crystal	symmetry	system	theory	remark	result	observed
In<sub>3</sub>Pt<sub>2</sub>	P-3m1	Fe at the In position (Fe<sub>In</sub>) (6-fold site), x_Fe = 5.56%	r2SCAN	-	density of states within about 0.4 eV of the Fermi energy 0.266 states/eV per atom; spin polarisation in the vicinity of the Fermi level -13.86 %; cell spin magnetic moment 3.695 Bohr magnetons; largest atomic spin magnetic moment 3.447 Bohr magnetons	-
CaNi2Ga	P63/mmc	neutral Ni-on-Ga antisite, 32-atom cell	optB86b-vdW	-	density of states within about 0.4 eV of the Fermi energy 0.673 states/eV per atom	-
Mn2GeBr6	C2/m	sheet, 1 layer	rVV10	-	net magnetic moment μ 1.11 μ_B/atom	-
SrLaAu3	Cmcm	(001) surface, 4.6 Å film	PBEsol	-	work function Φ 3.52 eV	-
La3YPtCu3	Pmm2	-	MACE-MPA-0 (machine-learned potential)	-	volume per atom 24.7 Å³/atom	-
Mo1 Rh1 Zr2	Fm-3m, no. 225	(110) slab, 4.6 Å film	r2SCAN	-	work function Φ 4.07 eV	-
Sn<sub>2</sub>SSe<sub>3</sub>	Cm	isolated sheet, 2-layer	HSE06+D3	doubtful	electron affinity (EA) 4.98 eV	-
Heusler Co<sub>2</sub>FeGe	-	Sb at the Ge position (Sb<sub>Ge</sub>), sublattice concentration 1/8	r2SCAN	-	a 5.745 angstrom; average bond length at the dopant site (8 nearest neighbors) 2.542 angstrom; relative change in volume per atom 2.166 %	-
CuZnCdInS4	I-4	-	vdW-DF3-opt1	-	theoretical band gap 0.44 eV	-
(100)-oriented BiCaLi surface	Pnma	15.4 Å thick layer	LDA	-	IP 3.53 eV	-
Zn<sub>7</sub>NiY<sub>2</sub>	P-4m2	-	TM	-	density of states within about 0.4 eV of the Fermi energy 0.593 states/eV per atom	-
AgW<sub>4</sub>	I4/m	Mg at the Ag position (Mg<sub>Ag</sub>), sublattice concentration 1/5	PBEsol	-	ΔE<sub>sub</sub> -0.81 eV	-
CoIrLa<sub>6</sub>	R-3	Ru at the Co position (Ru<sub>Co</sub>), sublattice concentration 1/4	SG4	-	density of states within about 0.4 eV of the Fermi energy 1.132 states/eV per atom	-
NpYH<sub>4</sub>	P4/mmm	-	PBEsol	-	longitudinal sound speed in the polycrystalline material 4.259 km/s; v<sub>t</sub> (polycrystal) 2.328 km/s; elastic Debye temperature θ<sub>D</sub> 342.7 K	-
(110)-oriented VTiO<sub>4</sub> surface	Pmma	4.0 Å thick layer	HSE06	-	net magnetic moment μ 0.17 μ_B/atom	-
D022 Al<sub>3</sub>Ta	-	-	LDA	-	density of states within about 0.4 eV of the Fermi energy 0.190 states/eV per atom	-
(110)-oriented Ti<sub>5</sub>S<sub>4</sub> surface	I4/m	6.6 Å thick layer	PBEsol	-	density of states within about 0.2 eV of the Fermi energy 0.487 states/eV per atom	-
Ga3AlP3As	Pmm2	(010) surface, 9.7 Å film	HSE06	-	theoretical direct band gap 2.089 eV	-
InZnAgPd	F-43m	-	PET-OMat-S (machine-learned potential)	-	Hill-averaged shear modulus G<sub>H</sub> 15.70 GPa; Young's modulus (Voigt–Reuss–Hill average) 44.72 GPa; single-crystal elastic constant C11 103.6 GPa; single-crystal elastic constant C12 95.95 GPa; single-crystal elastic constant C44 36.01 GPa; Poisson's ratio (Voigt–Reuss–Hill average) 0.424	-
Mo<sub>10</sub>Zr<sub>10</sub>B<sub>2</sub>C<sub>13</sub>	P1	middle impurity pair	r2SCAN	-	a 7.338 angstrom; lattice constant b 8.100 angstrom; cell parameter along the c axis 8.463 angstrom; minimum B–B separation 4.203 angstrom	-
Nb<sub>5</sub>Si<sub>3</sub>	Fmmm	Pb at the Nb position (Pb<sub>Nb</sub>) (4-fold site), sublattice concentration 1/20	r2SCAN	-	ΔE<sub>sub</sub> 5.18 eV	-
Ga<sub>3</sub>In<sub>5</sub>Se<sub>7</sub>S	P1	neutral interstitial Se (Se<sub>i</sub>), supercell size: 32 atoms	r2SCAN+D3(BJ)	-	largest displacement magnitude among host-lattice atoms 0.778 angstrom	-
BiNbZr<sub>2</sub>	P4/mmm	-	MACE-MPA-0 (machine-learned potential)	-	volume per atom 22.2 Å³/atom	-
Al<sub>6</sub>Ga<sub>3</sub>Zn<sub>2</sub>	R-3m	neutral Ga vacancy (V<sub>Ga</sub>) (site 1 of 2), supercell size: 44 atoms	r2SCAN	-	density of states within about 0.4 eV of the Fermi energy 0.334 states/eV per atom	-
Zr<sub>2</sub>Sr<sub>2</sub>Sb<sub>2</sub>OF<sub>2</sub>	I4/mmm	-	optB88-vdW	-	density of states within about 0.4 eV of the Fermi energy 0.289 states/eV per atom	-
WTa<sub>2</sub>HfSi<sub>2</sub>	Fmm2	Ge at the Si position (Ge<sub>Si</sub>), sublattice concentration 1/12	r2SCAN+SOC	doubtful: it includes the strain energy of another functional's geometry	ΔE<sub>sub</sub> 0.80 eV	-
(010)-oriented Ga<sub>2</sub>Ag<sub>7</sub>Au<sub>2</sub> surface	C2/m	12.0 Å thick layer	HSEsol	-	density of states within about 0.2 eV of the Fermi energy 0.292 states/eV per atom	-
CaLa2Zn	Immm	(001) surface, 12.3 Å film	HSE06	-	work function Φ 2.52 eV	-
PtTe<sub>2</sub>	P6<sub>3</sub>mc	isolated sheet, 4-layer	SG4	-	work function Φ 4.17 eV	PtTe2 (1T, P-3m1): work function = 4.65 eV (single crystal, (001) face, ultraviolet photoelectron spectroscopy)
Hg<sub>2</sub>Cd<sub>3</sub>S<sub>4</sub>Te	Imm2	neutral interstitial Li (Li<sub>i</sub>), 30-atom cell, μ<sub>i</sub> = μ<sub>i</sub>(pure element)	r2SCAN+D3(BJ)	-	ΔE<sub>f</sub> -0.68 eV	-
RuFe2Al3	P4/mmm	-	SevenNet-l3i5 (machine-learned potential)	-	volume per atom 12.3 Å³/atom	-
Al<sub>6</sub>AsSb<sub>5</sub>	Cm	-	HSE06	-	theoretical largest gap near E<sub>F</sub> 1.569 eV; theoretical E<sub>gap</sub> (HOMO-LUMO) 1.569 eV	-